DFT results

With HSE06, we obtain for CsLiInBi (No. 160) an atomic volume of 37.8 Å³/atom.

Calculations on Rb2NaNF6 (No. 225) with SevenNet-0 (machine-learned potential) yield a longitudinal sound velocity vl (polycrystalline) of 4.542 km/s, a transverse sound velocity vt of the polycrystalline aggregate of 2.530 km/s and a θD from the mean sound velocity of 342.3 K.

Calculations on Pt7Cu (Fm-3m) (+3% biaxial strain in the (001) plane) with HSE06 yield a calculated band-gap energy of 0.00 eV.

With rev-vdW-DF2, we obtain for GeP (No. 164) an atomic volume of 20.4 Å³/atom. In experiments on GeP (C2/m), the volume is 20.75 Å³/atom (90 K, diffraction).

With HSE06, we obtain for Ga2Al4N3P3 (Cm) (-1% biaxial strain in the (100) plane) a calculated band-gap energy of 1.01 eV.

Calculations on Y4Pb5Ge (No. 12) with BEEF-vdW (remark: doubtful: it includes the strain energy of another functional's geometry) yield a formation enthalpy of -0.35 eV atom⁻¹.

Calculations on CsScS2 (P63/mmc) (at 0.5 GPa) with r²SCAN+SOC yield a calculated band-gap energy of 2.01 eV.

With r2SCAN, we obtain for Cu6Hf2TaAs6 (No. 162) (-1.5% (11-20) biaxial strain) an electronic DOS in a window of about ±0.4 eV centered on the Fermi energy of 0.341 states/eV per atom, a strain energy per atom of 4.446 meV/atom and a direction-averaged in-plane stress σip (positive for tension) of -2.811 GPa.

Calculations on Pt2Mo-type VNi2 (No. 71) (biaxially strained by +3.6% in the (001) plane, cell otherwise fixed) with HSE06 yield an electronic DOS in a window of about ±0.2 eV centered on the Fermi energy of 0.675 states/eV per atom, an average electron speed at the Fermi level of 4.589 10⁵ m/s, a strain energy per atom of 44.05 meV/atom and a direction-averaged in-plane stress σip (positive for tension) of 16.20 GPa.

With r2SCAN, we obtain for ordered Ga0.5Al0.5Bi (No. 25) (biaxially strained by +3% in the (001) plane, cell otherwise fixed) (remark: doubtful) a strain energy per atom of 16.49 meV/atom.

With PBEsol+DMFT, we obtain for Y3RuSn3Ge2 (P-62m) (+0.75% uniaxial strain along [1-100]) a maximum PM-phase persistent d-shell moment of 0.076 Bohr magnetons, a largest instantaneous d-electron local moment of 1.434 Bohr magnetons and a quasiparticle mass enhancement of 1.026.

Calculations on Mg4La4CdHg3In4 (No. 215) with r2SCAN yield a formation enthalpy of -0.48 eV atom⁻¹.

With SevenNet-0 (machine-learned potential), we obtain for TiNbSe4 (No. 12) a lowest optical-branch frequency at the BZ center (negative for an imaginary mode) of 11.25 cm^-1.

With r2SCAN, we obtain for SrCaF4 (P4/mmm) (-1% biaxial strain in the (001) plane) an atomic volume of 14.6 Å³/atom.

Calculations on Ta2NbW2Mo4 (No. 12) with r2SCAN yield an electronic DOS in a window of about ±0.2 eV centered on the Fermi energy of 0.412 states/eV per atom.

Calculations on EuCa6 (R-3) (-1.2% biaxial strain in the (0001) plane) with PBEsol yield an atomic volume of 39.0 Å³/atom.

Calculations on HfZr2Se6 (No. 163) with rev-vdW-DF2 yield a calculated band-gap energy of 0.28 eV.

Calculations on Pt4Ni4Ga (No. 139) with MACE-MPA-0 (machine-learned potential) yield a bulk modulus B of 218 GPa.

With PBEsol, we obtain for Fe3Ni (P2/m) (+2% uniaxial strain along [100]) a magnetic moment per atom of 2.06 μ_B/atom.

Calculations on W3MoSe6Te2 (No. 25) (under +4.5% shear between [010] and [001]) with r²SCAN+rVV10 yield a direction-averaged hole mass mh (harmonic mean) of 1.006 m_e.

Calculations on AgSc4AlSe8 (No. 111) with OFR2 yield a direction-averaged hole mass mh (harmonic mean) of 1.280 m_e.

Calculations on TaNb5W4Al2 (No. 107) with r2SCAN yield a formation enthalpy of -0.13 eV atom⁻¹.

Calculations on Ca2RuBiO6 (Fm-3m) with MACE-MPA-0 (machine-learned potential) yield a lowest optical-branch frequency at the BZ center (negative for an imaginary mode) of -247.7 cm^-1.

With HSEsol, we obtain for SrAl2ZrO6 (No. 123) a calculated smallest direct gap of 3.744 eV.